Simulation summary

formula; symmetry; system; theory; remark; result
Rh₃In₅GaTe(100) surface; Fmm2, orthorhombic; -; RPBE; on (100), C next to Rh, O to Ga and In; "dissociative adsorption barrier of gas-phase CO₂ (RPBE) 0.98 eV; transition-state energy ETS for dissociative adsorption of CO₂ with the RPBE functional 0.98 eV; final-state energy EFS for CO₂ dissociation (adjacent fragments, RPBE) 0.03 eV"
LiCaAs; Pnma, orthorhombic; -; r²SCAN+rVV10; -; theoretical Eg^dir 1.49 eV
TlFe(CO₃)(SeO₃); R3, rhombohedral; -; r²SCAN+U+rVV10; -; "largest site-resolved magnetic moment 3.98 μB; magnetization 0.00 T; lowest energy among non-FM spin configurations, referenced to FM -21 meV per magnetic atom"
LaIrGa; Pnma, orthorhombic; -; r2SCAN; -; "density 10.65 g/cc; E_compound − E_competing phases -10 meV/atom; cohesive energy of the solid 5.48 eV per atom; total DOS at the Fermi energy 0.63 per eV per atom"
Li₂₃N₈H; P3m1, trigonal; -; HSE06; -; theoretical band gap 2.55 eV
scandium monocarbide (ScC); Pnma, orthorhombic; (210) slab; r2SCAN; on (210), next to Sc; energy of dissociatively adsorbed H₂ with adjacent fragments, using the r²SCAN functional -2.37 eV
Sc₅NSe₅; C2/m, monoclinic; -; PBEsol; -; bulk modulus B 81 GPa
InTe₃; P4/nmm, tetragonal; -; r²SCAN+rVV10; -; average volume per atom 31.2 Å³ per atom
Ba₂Au₃Zn; P6/mmm, hexagonal; -; r2SCAN; -; E_surf for the lowest-energy termination of the most easily formed face 0.49 J/m2
ScNb₂Os₄Al(112) surface; P4/mmm, tetragonal; -; r2SCAN; -; vacuum work function 4.44 eV
lithium antimonate (LiSbO₃); Pnna, orthorhombic; -; r²SCAN+rVV10; -; "conduction-band density of states effective mass 0.44 m₀; hole DOS mass 3.40 m₀; minimum energy separation to the next conduction band for states near the CBM 1.91 eV; electron effective mass in the lightest direction 0.39 m₀; heaviest principal electron mass 0.56 m₀; energy of the lowest opposite-spin conduction state above the conduction band minimum 0.00 eV"
Rh₂WO₆(110) surface; P4₂/mnm, tetragonal; -; r²SCAN+U; -; surface formation energy 1.36 J/m2
Cu₂MgSiSe₂S₂; C2, monoclinic; -; r2SCAN; -; magnetization M 0.00 Bohr magnetons per atom
YThCo₁₀; Cmmm, orthorhombic; -; r2SCAN; -; magnetization M 1.26 Bohr magnetons per atom
GaSi3C3N; R3m; -; r2SCAN; -; band gap temperature coefficient near 300 K at fixed lattice (r2SCAN phonons) -0.229 meV/K
Mg₂AuI₅; C2/m, monoclinic; -; r2SCAN; -; "density 4.87 g/cc; E_compound − E_competing phases 34 meV/atom; cohesive energy of the solid 2.55 eV per atom"
Rb3Pd9Ge4Si2; Cm; -; r2SCAN; -; formation energy from the elements -0.47 eV per atom
zircon-type tantalum borate; -; -; HSE06, of the electrons alone, at long wavelengths; -; "n 2.113; birefringence magnitude 0.021"
RbY2BiTe2; P-3m1; (0001) surface; r²SCAN+rVV10; -; surface formation energy 0.50 J/m2
Hf₆Sb₂N; P2₁2₁2, orthorhombic; -; a learned potential, on slabs that it relaxed and DFT didn't; -; "Wulff-averaged surface energy from slabs optimized by a machine learning interatomic potential without DFT relaxation 1.06 J/m2; surface area share of the dominant form in the equilibrium morphology (slabs relaxed by ML potential, not DFT) 59 %; Wulff shape flatness (MLIP-relaxed slabs, no DFT relaxation) 2.79; equilibrium morphology elongation (slabs optimised with an ML potential, not with DFT) 1.01; sphericity of the equilibrium crystal shape from slabs relaxed with a machine-learning potential rather than DFT 0.75"
CuNi₂Se₆(10-2) surface; P2₁/c, monoclinic; -; r2SCAN; -; "meta-GGA (r2SCAN) adsorption energy for *H 0.31 eV; CO adsorption energy (r2SCAN) -0.81 eV; difference in adsorption energy (H minus CO) at the r2SCAN level 1.13 eV"
Be4AsPI2; I-42m; -; r²SCAN+rVV10; -; magnetization M 0.00 Bohr magnetons per atom
NiSi2; Fm-3m; -; r2SCAN; -; bulk modulus B 162 GPa
Zn₅OF₄; I4₁/amd, tetragonal; -; HSE06; -; theoretical Eg^dir 1.61 eV
Cs3Bi2Ta3O12; R-3m; -; r²SCAN+rVV10; -; "density 6.41 g/cc; E_compound − E_competing phases 64 meV/atom; cohesive energy of the solid 5.78 eV per atom"
HgZn₃Si₁₂P₃; P-31m, trigonal; -; r²SCAN+rVV10; -; magnetization M 0.00 Bohr magnetons per atom
Chevrel-phase CeMo₆Se₈; -; -; r2SCAN; -; formation energy from the elements -0.87 eV per atom
NbPd2Pt; Pmmn; -; r2SCAN; -; "shear modulus 76 GPa; elastic modulus (E) 206 GPa"
Rb2KHgInTeS3; P21/c; -; HSE06; -; theoretical band gap 2.41 eV
K2Y3BO4N2; R-3m; -; PBEsol ΔSCF, scaled to measurement; -; estimated lowest 4f→5d absorption energy of Ce³⁺ 2.45 eV
Sr3LaMnCrO8; Amm2; -; r²SCAN+U; -; "shear modulus 87 GPa; elastic modulus (E) 219 GPa"
Nb7VO20; Immm; -; PBEsol; -; "density 4.37 g/cc; E_compound − E_competing phases 23 meV/atom"